Simulation summary

With PET-OMat-S (machine-learned potential), we obtain for tetragonal BaPd₂PAs (P4mm) a bulk modulus B0 of 59 GPa.
With r2SCAN, we obtain for tetragonal Al₂SbAs (P4̄m2) a bulk modulus B0 of 64 GPa.
With PET-MAD-S 1.6+D3(BJ) (machine-learned potential), we obtain for monoclinic In₄Ga₄SSe₇ (Pm) a bulk modulus B0 of 32 GPa.
Calculations on orthorhombic Ti₃WSi₈ (titanium tungsten silicide) (Amm2) with PET-OMAD-S (machine-learned potential) yield a bulk modulus B0 of 146 GPa.
Calculations on B2 CoAl (Pm-3m) (on the lattice of CoFe) with MACE-MPA-0 (machine-learned potential) yield a bulk modulus B0 of 182 GPa. When unstrained CoAl (CsCl type, Pm-3m) is measured, the bulk modulus is 162 GPa.
Calculations on cubic intermetallic RuMn (Pm3̄m) with PBE yield a bulk modulus B0 of 210 GPa.
With PET-OMAD-S (machine-learned potential), we obtain for hexagonal Pd₄GeSi (P6̄) a bulk modulus B0 of 176 GPa.
Calculations on InGaNAs (Pmm2) with PBE yield a bulk modulus B0 of 81 GPa.
Calculations on rhombohedral In₂Al₅P₇ (indium aluminum phosphide) (R3m) with PET-OMAD-S (machine-learned potential) yield a bulk modulus B0 of 77 GPa.
Calculations on tetragonal In₂SbP (P4̄m2) with PBE yield a bulk modulus B0 of 46 GPa.
With PET-OMat-S (machine-learned potential), we obtain for TiWMoC2 (R3m) a bulk modulus B0 of 232 GPa.
Calculations on monoclinic Ga₅AlP₄As₂ (Cm) with GFN1-xTB (tight binding) yield a bulk modulus B0 of 66 GPa.
With LDA, we obtain for trigonal Hg₂Cd₂S₃Se (P3m1) a bulk modulus B0 of 62 GPa.
With LDA, we obtain for cubic intermetallic YAu₃ (Pm3̄m) a bulk modulus B0 of 132 GPa.
Calculations on trigonal CdHgZn₂S₄ (cadmium mercury zinc sulfide) (P3m1) (P3m1-ordered, unlike-pair fraction 30%) with SevenNet-l3i5 (machine-learned potential) yield a bulk modulus B0 of 59 GPa.
With PET-MAD-S 1.6 (machine-learned potential), we obtain for GaNbS4 (R-3m) a bulk modulus B0 of 82 GPa.
With MACE-MPA-0 (machine-learned potential), we obtain for orthorhombic Al₂TaNbO₈ (aluminum tantalum niobium oxide) (Immm) a bulk modulus B0 of 199 GPa.
Calculations on hexagonal intermetallic ScTi₆Nb (P6̄m2) with MACE-MPA-0 (machine-learned potential) yield a bulk modulus B0 of 128 GPa.
Calculations on CrTiCN (Cm) with PET-OMat-S (machine-learned potential) yield a bulk modulus B0 of 221 GPa.
Calculations on ScBi2AlO6 (R3) with MACE-MPA-0 (machine-learned potential) yield a bulk modulus B0 of 94 GPa.
With MACE-MPA-0 (machine-learned potential), we obtain for tetragonal intermetallic Gd₂CoGa₄Al₄ (P4/mmm) a bulk modulus B0 of 80 GPa.
Calculations on cubic Ti₄PdPt₃Ge₄ (titanium palladium platinum germanide) (P4̄3m) with PET-MAD-S 1.6 (machine-learned potential) yield a bulk modulus B0 of 144 GPa.
With PET-OMat-S (machine-learned potential), we obtain for hexagonal TiMn₆Al₃As₃ (titanium manganese aluminum arsenide) (P6̄m2) a bulk modulus B0 of 131 GPa.
Calculations on cubic tin monosulfide (SnS) (Fm3̄m) (keeping the GeS lattice) with r2SCAN yield a bulk modulus B0 of 131 GPa. Experiment gives unstrained SnS (Pnma) a bulk modulus of 38.68 GPa (polycrystal, 97% dense, ultrasonic speeds).